{"compound": "SnYF7", "space_group": "P21/c", "method": "r2SCAN meta-GGA", "remark": "without LO-TO splitting", "top zone-centre optical mode [cm⁻¹]": 652}
{"compound": "MnSr2AsO6", "space_group": "I4/m", "method": "r2SCAN+U", "remark": "without LO-TO splitting", "top zone-centre optical mode [cm⁻¹]": 757}
{"compound": "Bi8Te3", "space_group": "R-3m", "method": "r2SCAN+rVV10", "remark": "without LO-TO splitting", "top zone-centre optical mode [cm⁻¹]": 135}
{"compound": "CuGeO3", "space_group": "C2/m", "method": "r2SCAN+rVV10", "remark": "without LO-TO splitting", "top zone-centre optical mode [cm⁻¹]": 806, "experiment": "CuGeO3 (orthorhombic, Pmma): highest zone-centre phonon = 880 cm⁻¹ (powder, 300 K, FT-Raman spectroscopy)"}
{"compound": "HfTe5", "space_group": "Cm", "method": "r2SCAN+rVV10", "remark": "without LO-TO splitting", "top zone-centre optical mode [cm⁻¹]": 183}
{"compound": "Pd2FeO6", "space_group": "P-31m", "method": "r2SCAN+rVV10", "remark": "without LO-TO splitting", "top zone-centre optical mode [cm⁻¹]": 591}
{"compound": "BeSe", "space_group": "P-3m1", "method": "r2SCAN+rVV10", "remark": "without LO-TO splitting", "top zone-centre optical mode [cm⁻¹]": 512, "experiment": "BeSe (F-43m): highest zone-centre phonon = 501 cm⁻¹ (film, Raman scattering)"}
{"compound": "NiAg2Sr2O2Se2", "space_group": "I4/mmm", "method": "r2SCAN meta-GGA", "remark": "without LO-TO splitting", "top zone-centre optical mode [cm⁻¹]": 444}
{"compound": "NbCl4", "space_group": "C2/m", "method": "r2SCAN+rVV10", "remark": "without LO-TO splitting", "top zone-centre optical mode [cm⁻¹]": 392}
{"compound": "In4HgP4S", "space_group": "R3m", "method": "r2SCAN+rVV10", "remark": "without LO-TO splitting", "top zone-centre optical mode [cm⁻¹]": 341}
{"compound": "YBO3", "space_group": "R-3c", "method": "r2SCAN meta-GGA", "remark": "without LO-TO splitting", "top zone-centre optical mode [cm⁻¹]": 1242}
{"compound": "HfCu2S3", "space_group": "P21/m", "method": "r2SCAN meta-GGA", "remark": "without LO-TO splitting", "top zone-centre optical mode [cm⁻¹]": 398}
{"compound": "SrN2O6", "space_group": "Pa-3", "method": "r2SCAN meta-GGA", "remark": "without LO-TO splitting", "top zone-centre optical mode [cm⁻¹]": 1460}
{"compound": "Ir2SrP2", "space_group": "P3221", "method": "r2SCAN meta-GGA", "remark": "without LO-TO splitting", "top zone-centre optical mode [cm⁻¹]": 492}
{"compound": "Ca2SiO4", "space_group": "P21/c", "method": "r2SCAN meta-GGA", "remark": "without LO-TO splitting", "top zone-centre optical mode [cm⁻¹]": 1004}
{"compound": "ZrMg6S8", "space_group": "Fm-3m", "method": "r2SCAN meta-GGA", "remark": "without LO-TO splitting", "top zone-centre optical mode [cm⁻¹]": 360}